Computed values

With rev-vdW-DF2, we obtain for orthorhombic ordered W0.25Mo0.75Te2 (No. 25) (+1% axial strain in the [100] direction) a largest Te–ligand distance in the first coordination shell of 2.741 Å and an average transverse strain of -0.210 %.
Calculations on monoclinic InGaS3 (No. 12) (under biaxial strain of +1% in the (001) plane, other dimensions fixed) with r²SCAN yield a ΔE vs. the undeformed cell of 1.910 meV atom⁻¹ and a half-trace of the in-plane stress tensor (compression negative) of 1.488 GPa.
Calculations on Pb2ZrSnO6 (P4mm) (at 7.5 GPa) with GGA-PBE (remark: doubtful: it includes the strain energy of another functional's geometry) yield an enthalpy relative to the Fm-3m phase of -4.65 meV atom⁻¹.
Calculations on Pb3SnO4 (Pm) (-2% biaxial strain in the (001) plane) with DFT-LDA yield a volume per atom of 17 Å^3/atom.
Calculations on monoclinic Ge4N4OS (No. 8) (-2% axial strain in the [010] direction) with HSE06@PBE yield a calculated band gap of 4.2 eV.
Calculations on tetragonal Sr2HfZrO6 (No. 123) with GGA-PBEsol yield an electron effective mass m* of 0.48 m₀.
With PET-OMat-S (machine-learned potential), we obtain for orthorhombic NbWCN (No. 25) (shear strain of +6.75% between the [010] and [001] directions) a ΔE vs. the undeformed cell of 32.87 meV atom⁻¹ and a shearing stress (τ) of 14.64 GPa.
With r²SCAN, we obtain for tetragonal Sb2O3 (No. 132) (keeping the Y2O3 lattice) a nearest-neighbor distance averaged over all atoms of 2.308 Å and an average of the 6 shortest interatomic distances from the Sb site of 2.327 Å.
Calculations on hexagonal Sc2InGaO6 (No. 187) with GGA-PBE yield an E_f of -2.5 eV/atom.
Calculations on orthorhombic HfSnO4 (No. 65) (+2% axial strain along [010] at fixed cross-section) with rSCAN yield a hole eff. mass (directional harmonic avg.) of 1.768 m₀.
With GGA-PBE, we obtain for monoclinic Y4PO4Cl (No. 12) an electron effective mass m* of 0.46 m₀.
With GGA-PBEsol, we obtain for orthorhombic CuSi4 (No. 68) a unit cell dimension a of 5.415 Å, a unit-cell edge length b of 9.719 Å, a cell parameter along the c axis of 5.419 Å, a density ρ of 4.096 g/cc and a nearest-neighbor distance averaged over all atoms of 2.418 Å.
With GGA-PBEsol, we obtain for tetragonal ordered Ga0.5Al0.5N (No. 123) a unit cell dimension a of 2.927 Å, a cell parameter along the c axis of 4.143 Å, a density ρ of 5.834 g/cc and a nearest-neighbor distance averaged over all atoms of 2.070 Å.
Calculations on hexagonal Cu3PAs (No. 187) with GGA-PBEsol yield a calculated band gap of 0.0 eV.
With optB88-vdW, we obtain for hexagonal BaCaV2O6 (No. 187) a total magnetic moment per atom of 0.0 μB per atom.
With GGA-PBEsol, we obtain for orthorhombic Mg4HfTiO8 (No. 17) (+0.8% biaxial strain parallel to (001)) a volume per atom of 11 Å^3/atom.
With GGA-PBE, we obtain for hexagonal Ti3Co3GeSi2 (No. 174) a DOS within ~0.2 eV of E_F of 0.737 states/eV per atom.
Calculations on monoclinic Y2ScGaN4 (No. 10) with PET-MAD-S 1.6 (machine-learned potential) yield a G_H of 96.69 GPa, a Hill Young's modulus E_H of 244.1 GPa, a Hill-averaged Poisson ratio of 0.262, a speed of sound (longitudinal, polycrystalline) of 7.225 km/s, an aggregate shear-wave velocity V_S of 4.103 km/s and an elastic Debye temperature θ_D of 583.7 K.
With RPBE, we obtain for trigonal ZrSi7C8 (No. 156) a calculated band gap of 0.7 eV.
Calculations on monoclinic CuAlI3Br (No. 8) with PBE+D3(BJ) yield an electron effective mass m* of 0.65 m₀.
Calculations on tetragonal ordered Cd0.5Zn0.5S (No. 115) (+1.5% biaxial strain parallel to (001)) with GGA-PBEsol (remark: without LO-TO splitting) yield a highest optical phonon frequency at Γ of 298 cm⁻¹.
With GGA-PBE, we obtain for cubic double perovskite Ba2FeMoO6 (external pressure of 4 GPa) a DOS within ~0.2 eV of E_F of 0.196 states/eV per atom, a degree of spin polarisation around E_F of -100 % and a largest on-site spin moment of 3.565 Bohr magnetons. Measurements on Ba2FeMoO6 (Fm-3m) find an ordered moment of 4.1 μB (for Fe, give or take 0.1, at 10 K, by neutron diffraction, on a powder).
Calculations on monoclinic TaWGe2Si2 (No. 12) (+1% biaxial strain parallel to (010)) with GGA-PBEsol yield a calculated band gap of 0.0 eV.
Calculations on BiTaO4 (I41/amd) with PW91 yield a volume per atom of 16 Å^3/atom. Experiment gives BiTaO4 (Pnna) a volume of 13.72 Å³/atom (diffraction).
With HSEsol, we obtain for a freestanding sheet of ordered WS1.5Se0.5 (remark: doubtful) an IP of 5.8 eV.
With r²SCAN, we obtain for hexagonal Co3Zn2O8 (No. 186) (-0.5% biaxial strain parallel to (0001)) a unit cell dimension a of 5.617 Å, a cell parameter along the c axis of 9.282 Å, a density ρ of 5.703 g/cc, a nearest-neighbor distance averaged over all atoms of 1.868 Å, a shortest center-to-vertex distance in the Co coordination polyhedron of 1.815 Å and a largest Co–ligand distance in the first coordination shell of 1.922 Å.
With DFT-LDA, we obtain for WC-type ZrS (No. 187) a bulk modulus of 163 GPa.
With r²SCAN, we obtain for orthorhombic InB2N3 (No. 36) (-1.5% biaxial strain parallel to (100)) a ΔE vs. the undeformed cell of 8.809 meV atom⁻¹ and a half-trace of the in-plane stress tensor (compression negative) of -11.65 GPa.
Calculations on trigonal GaAl2As2P (No. 156) with r²SCAN yield a second-order elastic constant C33 of 161.4 GPa, a second-order elastic constant C44 of 42.48 GPa, a Hill-averaged Poisson ratio of 0.248, an empirical Vickers hardness estimate of 7.267 GPa, a speed of sound (longitudinal, polycrystalline) of 6.129 km/s and an aggregate shear-wave velocity V_S of 3.547 km/s.
Calculations on trigonal In3Ga5Te3Se5 (No. 156) (under biaxial strain of +3% in the (0001) plane, other dimensions fixed) with PBE+D3(BJ) yield a nearest-neighbor distance averaged over all atoms of 2.619 Å, a shortest center-to-vertex distance in the Se coordination polyhedron of 2.579 Å and a largest Se–ligand distance in the first coordination shell of 2.682 Å.
Calculations on tetragonal Sr2ZrTiO6 (No. 127) with PW91 yield a total energy with respect to the I4/m-ordered phase of 1.778 meV atom⁻¹.
With r²SCAN, we obtain for tetragonal Hf2TiMoN4 (No. 99) (external pressure of 6 GPa) a DOS within ~0.2 eV of E_F of 0.457 states/eV per atom.